[r2SCAN] hexagonal Ge4Ni6Tb (P-6m2, #187): ΔEf = -0.47 eV/atom
[HSE06] tetragonal AlCuMg2Se4 (I-42m, #121): ΔEf = -1.10 eV/atom
[r2SCAN] CaLaPt2P2 (P-6m2): ΔEf = -1.41 eV/atom
[HSE06] cubic O7SnV2 (Pa-3, #205): ΔEf = -2.19 eV/atom
[r²SCAN+U] NaCrP2O7 (C2): ΔEf = -2.50 eV/atom
[r2SCAN] monoclinic silver fluorosilicate (C2/m, #12): ΔEf = -2.47 eV/atom
[r2SCAN] B2 CdLa: ΔEf = -0.38 eV/atom
[r2SCAN] hexagonal scandium monosulphide (P63/mmc, #194): ΔEf = -2.12 eV/atom [experiment: ScS (Fm-3m): formation enthalpy -2.14 eV/atom (powder, 298 K, mass-loss Knudsen effusion)]
[r2SCAN] α-lithia: ΔEf = -1.98 eV/atom [experiment: formation enthalpy -596 kJ/mol (298 K)]
[r2SCAN] full-Heusler GeMnPd2: ΔEf = -0.43 eV/atom
[rev-vdW-DF2] monoclinic yttrium monocarbide (C2/m, #12): ΔEf = -0.33 eV/atom
[revTPSS] tetragonal InTc (I4/mmm, #139): ΔEf = -0.02 eV/atom
[r2SCAN] orthorhombic O12P4Sn (Pbcn, #60): ΔEf = -2.17 eV/atom
[r2SCAN] Mg3Pd4Bi (Im-3m): ΔEf = -0.56 eV/atom
[r2SCAN] orthorhombic AlIr3Y3 (Cmcm, #63): ΔEf = -0.96 eV/atom
[r²SCAN+rVV10] 2H-tungsten telluride (P63/mmc, #194): ΔEf = -0.08 eV/atom [experiment: WTe2 (Pmn21): formation enthalpy -0.131 eV/atom (single crystal, 298.15 K, fluorine combustion calorimetry)]
[r2SCAN] monoclinic As2CaGa2 (P2/m, #10): ΔEf = -0.77 eV/atom
[r²SCAN+rVV10] orthorhombic BaCdO2 (Pnma, #62): ΔEf = -2.12 eV/atom
[r2SCAN] Cu2ZnGeTe2S2 (C2): ΔEf = -0.36 eV/atom
[HSE06+D3] orthorhombic bromine mononitrate (P212121, #19): ΔEf = -0.05 eV/atom
[r²SCAN+rVV10] Ca4TiN4 (P-1): ΔEf = -1.41 eV/atom
[r2SCAN] rhombohedral Ca2RhZn6 (R-3m, #166): ΔEf = -0.34 eV/atom
[r²SCAN0] cubic calcium difluoride (Fm-3m, #225): ΔEf = -4.33 eV/atom [experiment: formation enthalpy -1215 kJ/mol (298.15 K)]
[OFR2] CoAl6 (Cmcm): ΔEf = -0.19 eV/atom
[HSE06] tetragonal Ga2SiTe (I-42d, #122): ΔEf = -0.21 eV/atom
[r²SCAN+rVV10] orthorhombic yttrium sesquitelluride (Fddd, #70): ΔEf = -1.69 eV/atom
[r²SCAN+rVV10] monoclinic Ba4S10Zr3 (P21/c, #14): ΔEf = -2.20 eV/atom
[r2SCAN] HfTi4N4 (I4/m): ΔEf = -1.76 eV/atom
[HSE06] monoclinic GeO4Sn (P21/c, #14): ΔEf = -1.65 eV/atom
[r²SCAN+rVV10] L12 InZr3: ΔEf = -0.31 eV/atom
[r²SCAN+rVV10] rhombohedral potassium lanthanum sulfide (R-3m, #166): ΔEf = -2.21 eV/atom
[r2SCAN] K2MnCr2S6 (Cm): ΔEf = -1.17 eV/atom